Simulation summary

LaLuO3 [Pnma, no. 62], Y_Lu, site fraction 1/8 by HSE06 => calculated widest gap in the density of states around EF 6.359 eV, calculated HOMO-LUMO energy gap ΔEHL 6.359 eV; vs lab value: LaLuO3 (Pnma): optical gap = 5.6 eV (at an unstated temperature, on a single crystal)
AuCoS2 [P2/c], Hg substituting for Au, 1 in 8 by r2SCAN => substitution energy 0.35 eV
YSc5P6(010) [C2/m, no. 12], 11.3 Å slab by PBEsol => DOS near EF (about ±0.2 eV) 0.276 states/eV per atom
Sr2MgAu(110) [P4/mmm, no. 123], 16.1 Å slab by HSE06 (remark: doubtful: it includes the strain energy of another functional's geometry) => γ_surf 0.46 J/m²
Fe4Ni [R-3m, no. 166] by r2SCAN+rVV10 => calculated electronic band gap 0.00 eV
Ba3In2Bi3Sb [Cm, no. 8] by r2SCAN => average nearest-neighbor distance around Bi (CN = 3) 3.198 Å, average nearest-neighbor distance around Sb (CN = 3) 3.001 Å
CaAgRhH6 [F-43m, no. 216], Ir_Rh, site fraction 1/4 by WC (remark: doubtful: it includes the strain energy of another functional's geometry) => substitution energy -0.38 eV
SrCa2Te3 [P-3m1, no. 164], Se_Te (next to 3 Ca and 3 Sr), site fraction 1/12 by r2SCAN => a-axis lattice constant 4.564 Å, c-axis length 11.18 Å, average distance from the dopant site to its 6 nearest neighbors 3.156 Å, relative change in mean atomic volume -1.573 %
LaInAl [P-6m2, no. 187], neutral V_Al, 36-site supercell, all Δμ = 0 relative to the elemental phases by r2SCAN (remark: doubtful: it includes the strain energy of another functional's geometry) => E_f 1.04 eV
UOs3B2 [P6/mmm, no. 191] by v2-sregTM => DOS near EF (about ±0.4 eV) 0.671 states/eV per atom, spin polarization near EF 18.79 %, highest spin moment of any atom 1.377 μB
CoNiSn4 [R-3m, no. 166] by HSE06 (remark: doubtful: it includes the strain energy of another functional's geometry) => E_f -0.05 eV/atom
PtPd9Zn2 [P4/mmm, no. 123], Ag_Pd (site 1 of 4), site fraction 1/36 by r2SCAN => substitution energy 0.07 eV
Co6NiAgCu4 [Cm, no. 8] by MACE-MPA-0 (machine-learned potential) => E_f 0.18 eV/atom
Cd3S2Te [Fdd2], I substituting for Te, 1 in 4 by SG4 => calculated widest gap in the density of states around EF 0.558 eV, calculated HOMO-LUMO energy gap ΔEHL 0.000 eV
Ti5NbAl6 [Immm] by PBEsol => ΘD (elastic) 538.0 K
La4Zn3Bi8 [Fmm2], neutral La interstitial, 30-atom cell by HSE06 => calculated HOMO-LUMO energy gap ΔEHL 0.000 eV
Hf4Nb2Al3C3 [C2/c, no. 15], neutral V_C (site 2 of 2), 24-site supercell, all Δμ = 0 relative to the elemental phases by OFR2 (remark: doubtful: it includes the strain energy of another functional's geometry) => E_f 3.53 eV
TiGeO4(110) [C2/m, no. 12], 10.5 Å slab by PBEsol => calculated lowest direct band-gap energy E_dir 2.705 eV
Y8Te [P-62m, no. 189], Bi_Y (12-fold site), site fraction 1/24 by PBEsol => substitution energy -0.73 eV
RbKAuSb [Amm2] by DD-RSH-CAM => calculated widest gap in the density of states around EF 1.885 eV, calculated HOMO-LUMO energy gap ΔEHL 1.885 eV
RaAg2SnS4(010) [I222, no. 23], 3.6 Å slab by HSE12s (remark: doubtful: it includes the strain energy of another functional's geometry) => γ_surf 0.23 J/m²
B5N4P [Imm2, no. 44], neutral V_B (next to 2 N and 2 P), simulation box of 70 atoms by r2SCAN => average outward displacement of the defect's nearest neighbors -0.040 Å, maximum atomic displacement in the host lattice 0.288 Å
RhAg8(001) [I4/mmm, no. 139], 6.1 Å slab by HSE06 => work function φ 4.22 eV
Ti2Mo2Ru(110) [I4/mmm, no. 139], 6.5 Å slab by r2SCAN => γ_surf 2.76 J/m²